When H2HgF4 (C2/m) is calculated with PBE0, the theoretical energy band gap is 5.22 eV. We ran LDA on rock-salt InP (Fm-3m) (-2.25% uniaxial strain along [111], other dimensions held) and found that its near-Fermi-level density of states (DOS, window half-width ≈ 0.2 eV) is 0.533 states/eV per atom, its mean Fermi speed is 7.607 10⁵ m/s, its energy difference ΔE with respect to the unstrained lattice is 4.376 meV/atom and its σ$_{uniaxial}$ (tensile > 0) is -3.232 GPa. We ran PBEsol on Ga5 N6 Sc1 (P$\bar{4}$m2) and found that its conduction-band effective mass is 0.20 m0. We ran PBEsol+D3(BJ) on CdP2 (Pna21) (-1.5% uniaxial strain along [010]) and found that its energy difference ΔE with respect to the unstrained lattice is 0.947 meV/atom and its σ$_{uniaxial}$ (tensile > 0) is -0.841 GPa. We ran HSE06 on Au2 Ba1 Ga1 (R$\bar{3}$m) and found that its average volume per atom is 26.1 Å3/atom. We ran BEEF-vdW on Nb1 Zr6 (R$\bar{3}$) and found that its average volume per atom is 22.4 Å3/atom. We ran SevenNet-0 (machine-learned potential) on N3 Ru1 W2 (Cm) and found that its formation energy per atom is -0.10 eV/atom. When Ir2 Ru1 W1 (Amm2) is calculated with HSE03+SOC, the near-Fermi-level density of states (DOS, window half-width ≈ 0.2 eV) is 0.337 states/eV per atom. We ran LDA on Li2 Na1 P1 (R3m) and found that its conduction-band effective mass is 0.17 m0. When Fe4 Ir1 (I4/m) (+1% uniaxial strain along [110]) is calculated with r²SCAN (remark: without LO-TO splitting), the highest phonon wavenumber at q = 0 (without LO–TO splitting) is 300 1/cm. When ordered AlAs$_{0.6}$Sb$_{0.4}$ (Imm2) is calculated with PBEsol, the average volume per atom is 25.3 Å3/atom. When Fe8 Pd1 (I4/mmm) is calculated with HISS (remark: doubtful: the cell isn't fully relaxed), the average volume per atom is 13.7 Å3/atom. When Ge1 Ta1 (I4$_{1}$md) is calculated with HISS, the near-Fermi-level density of states (DOS, window half-width ≈ 0.2 eV) is 0.616 states/eV per atom and the mean Fermi speed is 2.924 10⁵ m/s. We ran Stillinger-Weber (force field) on Cd2 Se1 Te2 Zn1 (Imm2) and found that its lowest ω$_{opt}$(Γ) (< 0 if imaginary) is 65.75 1/cm. When Br4 Cs2 Pb1 (C2/m) is calculated with r²SCAN, the formation energy per atom is -1.75 eV/atom. We ran r²SCAN on Si6 Ti1 V2 (C222) and found that its electrical resistivity at 300 K is 19.2 μΩ·cm. When In2 S5 Sn1 (P1) (on the lattice of In2SnSe5) is calculated with r²SCAN (remark: without LO-TO splitting), the highest phonon wavenumber at q = 0 (without LO–TO splitting) is 369 1/cm. We ran BEEF-vdW on Pt2 S2 Se4 Zr1 (Cm) and found that its conduction-band effective mass is 0.54 m0. We ran SevenNet-0 (machine-learned potential) on S3 Sn1 Zn1 (R$\bar{3}$) (remark: doubtful: it relaxed to a cell whose proportions differ from the given one's by over 8%) and found that its C44 is 1.30 GPa and its Voigt-Reuss-Hill Poisson ratio ν$_{VRH}$ is 0.302. When Hf1 P3 Y2 (P$\bar{3}$m1) is calculated with PBEsol, the C33 is 183.6 GPa, the C44 is 97.67 GPa, the Drude plasma energy ħω_p averaged over directions is 4.123 eV, the bare in-plane plasma frequency ω$_{p}$,ab is 4.490 eV, the unscreened plasma frequency along c is 3.268 eV and the ρ × λ (directional average) is 21.81 10⁻¹⁶ Ω m². When As1 Ga7 N2 P4 (R3m) is calculated with r²SCAN, the lowest ω$_{opt}$(Γ) (< 0 if imaginary) is 44.36 1/cm. When I6 Sn1 Sr2 (C2/m) (+3% biaxial strain in the (001) plane, other dimensions held) is calculated with HSE06+D3(BJ) (remark: without LO-TO splitting), the highest phonon wavenumber at q = 0 (without LO–TO splitting) is 143 1/cm. We ran SevenNet-0 (machine-learned potential) on HfNiBi (F-43m) (+3% biaxial strain in the (110) plane, other dimensions held) and found that its energy difference ΔE with respect to the unstrained lattice is 26.46 meV/atom and its average in-plane stress (tensile positive) is 6.500 GPa. When S1 Te1 (P6$_{3}$mc) is calculated with PBEsol, the theoretical energy band gap is 0.00 eV. We ran PBEsol on MnIrPtAu (Pmmm) (remark: not the ground state; without LO-TO splitting) and found that its highest phonon wavenumber at q = 0 (without LO–TO splitting) is 210 1/cm. We ran LDA on wurtzite cadmium selenide (P6$_{3}$mc) (+2.25% shear strain between [1-100] and [0001]) and found that its energy difference ΔE with respect to the unstrained lattice is 0.490 meV/atom and its shear stress τ is 0.261 GPa. When Ge1 Li2 Pb1 S2 Se1 Te1 (Cm) is calculated with HSE06, the average volume per atom is 23.7 Å3/atom. We ran optB88-vdW on Mo1 Nb1 Ta1 (I4/mmm) (remark: doubtful: it includes the strain energy of another functional's geometry) and found that its formation energy per atom is -0.06 eV/atom. We ran r²SCAN on Ca2 La1 O6 Ta1 (R$\bar{3}$) and found that its average volume per atom is 14.5 Å3/atom. When NaCdPO4 (I-4) (-1.5% biaxial strain in the (100) plane) is calculated with HSE06+BSE, the exciton binding energy (lowest direct state) is 1.204 eV, the photon energy of the first optically allowed exciton resonance is 4.542 eV and the real part of the complex refractive index at 589 nm with excitonic effects is 1.673. When LaNbO$_{4}$ (lanthanum niobate) (I4$_{1}$/a) is calculated with r²SCAN, the average volume per atom is 14.1 Å3/atom. In the lab, LaNbO4 (C2/c) shows a volume of 13.85 Å³/atom (diffraction). We ran AM05 on InGaAlP3 (Cm) and found that its formation energy per atom is -0.37 eV/atom.